low quartz (SiO<sub>2</sub>), (0001)-plane biaxial strain: +1% by PBEsol (remark: without LO-TO splitting) => maximum zone-center phonon frequency (no LO-TO splitting) 1143 cm⁻¹; vs experiment: unstrained SiO2 (P3221): highest zone-centre phonon 1157 cm⁻¹ (1.5 K, infrared reflectivity fit)
c-BN by SevenNet-0 (machine-learned potential) => estimated Vickers hardness (empirical correlation) 35.92 GPa, polycrystalline P-wave velocity 14.10 km s⁻¹, v<sub>t</sub> (polycrystal) 8.272 km s⁻¹, Debye characteristic temperature from elastic data 1509 K; vs experiment: Knoop hardness 46.09 GPa (cubic), longitudinal speed of sound 16420 m/s, or 16.42 km/s (zinc blende, average calculated from measured elastic moduli), transverse speed of sound 10780 m/s (zincblende, orientational average, from measured elastic moduli), Debye temperature 1700 K (zincblende)
B2 RuGa in Pm-3m, #221, 1.5 GPa by r2SCAN => bulk resistivity at room temperature 10 uOhm cm
scandium indium nitride (ScInN<sub>2</sub>) in P-4m2, #115, (001)-plane biaxial strain: +1% by optB88-vdW => m<sub>e</sub>* 0.27 mₑ
zirconium hafnium niobium nitride (ZrHfNb<sub>2</sub>N<sub>4</sub>) in P-6m2, #187 by PBEsol => crystal density 9.674 g/cc, mean nearest-neighbor separation 2.212 Å, lattice parameter along the a axis 3.034 Å, unit cell dimension c 11.01 Å, mean bond length between the Hf site and its 6 nearest neighbours 2.247 Å
sodium aluminum silicide (NaAlSi) in P4/nmm, #129 by PBEsol => lattice parameter along the a axis 4.106 Å, unit cell dimension c 7.301 Å, crystal density 2.106 g/cc, mean nearest-neighbor separation 2.745 Å, minimum first-shell distance around Na 3.113 Å, first-shell Na bond distance (max.) 3.524 Å; vs experiment: a = 4.119, c = 7.362 Å (polycrystal)
antifluorite K<sub>2</sub>Se in Fm-3m, #225 by HSE06 => computed minimum direct energy gap 3.139 eV
α-Pt<sub>2</sub>Si, shear strain of +1.12% between the [100] and [001] directions by WC => DOS near E<sub>F</sub> (about ±0.2 eV) 0.249 states/eV per atom, Fermi-surface average of v<sub>F</sub> 10.52 10⁵ m/s
BaAlGeH in P3m1, #156, uniaxial strain ε = +1.6% along [0001] by PBE => total energy per atom referenced to zero strain 0.874 meV atom⁻¹, uniaxial stress σ (positive in tension) 0.878 GPa
altaite (PbTe) by PBEsol => lattice parameter along the a axis 6.442 Å, crystal density 8.318 g/cc, mean nearest-neighbor separation 3.221 Å, Pb–neighbour distance averaged over the 6 closest atoms 3.221 Å; vs experiment: a = 6.44 Å (300 K), density 8.16 g/cm³ (altaite, 293 K)
Al2SbP in R-3m by RPBE => ab-plane ρ × λ 10.08 10⁻¹⁶ Ω m², out-of-plane (c-axis) ρλ product 14.79 10⁻¹⁶ Ω m²
Al3N2P in P3m1 by PBE => formation enthalpy -0.8 eV per atom